BaSrZr₂O₆ (space group I-42m) was studied in r2SCAN+D3(BJ)-ATM (remark: doubtful), where its directional harmonic mean hole mass ⟨1/mh*⟩⁻¹ equals 2.589 m0.

Within DFT-r2SCAN, Mg₄Mn₃RuAl₄ (space group Immm) (remark: doubtful) is found to have a formation energy from the elements of -0.03 eV per atom.

Al2Se5 (space group I4/m) was studied in evGW0@r2SCAN, where its calculated Eg (direct) equals 2.948 eV.

K₂B₂ZrO₆ (space group R-3m) was studied in HSE06+BSE, where its Eb (lowest direct exciton) equals 1.036 eV and its n_BSE(589 nm) equals 1.855.

Ag₂HgSnSTe₃ (space group Cm) (under 2 GPa pressure) was studied in DFT-r2SCAN, where its lowest zone-center optical phonon frequency (negative if imaginary) equals 17.29 cm^-1.

BaY₂S₃ (space group P-3m1) was studied in DFT-PBEsol, where its ρ0λ within the basal plane equals 15.63 10⁻¹⁶ Ω m², its isotropic Poisson ratio (VRH) equals 0.259, its longitudinal acoustic velocity (polycrystalline average) equals 5.361 km s⁻¹, its polycrystalline shear wave velocity equals 3.057 km s⁻¹ and its θD from the mean sound velocity equals 354.5 K.

Within DFT-HSE06, TaW₄ (space group P-1) is found to have a cell volume per atom of 16.2 Å³ per atom.

In the lab, Pt3Ag (Pm-3m) shows a volume of 14.83 Å³/atom (diffraction). L1₂-ordered Pt₃Ag was studied in PET-OMat-S (machine-learned potential), where its cell volume per atom equals 16.0 Å³ per atom.

Within DFT-HSE06, MgAg₂SnSe₄ (space group I-42m) (+1% biaxial strain parallel to (100)) is found to have a calculated E_gap of 1.03 eV.

Ta2Mn3Si (space group R-3m) was studied in DFT-PBEsol, where its lowest zone-center optical phonon frequency (negative if imaginary) equals 151.7 cm^-1.

SrCaZnAs₂ (space group Cmc2₁) (+1.6% biaxial strain parallel to (100)) was studied in DFT-r2SCAN (remark: without LO-TO splitting), where its highest Γ-point phonon frequency equals 249 cm^-1.

Within N12, IrRuCuAl (space group F-43m) is found to have a formation energy from the elements of -0.22 eV per atom.